At the HSE06 hybrid DFT level, Be5O4F2 [#38] shows a computed minimum direct energy gap of 7.51 eV.

At the phonons alone in r2SCAN, at 300 K level, Co2YSi2 [#139] (spin-orbit: if heavy) shows a phonon contribution to the electrical resistivity at room temperature at the r2SCAN level, with any spin-orbit coupling (SOC) correction included of 12.12 uOhm cm and a conduction-electron mean free path at room temperature calculated with r2SCAN plus any correction for spin-orbit interaction of 13.1 nm.

According to HSE06 hybrid DFT, Mn2Cu6S5 [#9] has a computed minimum direct energy gap of 1.95 eV.

In experiments on MgSe (Fm-3m), the bulk modulus is 62.8 GPa (powder, energy-dispersive X-ray diffraction under pressure). According to r2SCAN meta-GGA, NiAs-type MgSe [#194] has an incompressibility of 66 GPa.

At the DFT (PBEsol) level, a (100) slab of SnRhMgSc [#216] shows a work function φ of 3.46 eV.

According to r2SCAN+U+rVV10, WCl2F [#63] has a net magnetization of 0.00 μB/atom.

At the strained cells' levels (r2SCAN, without spin-orbit coupling) level, InCsSb2As2 [#20] (temperature: 600, bands: hse06, carriers: electrons, doping: 19) shows a deformation potential constant E_1 for electrons of 1.4 eV.

According to HSE06+D3, Mo3WS8 [#59] has a computed band-gap energy of 1.24 eV.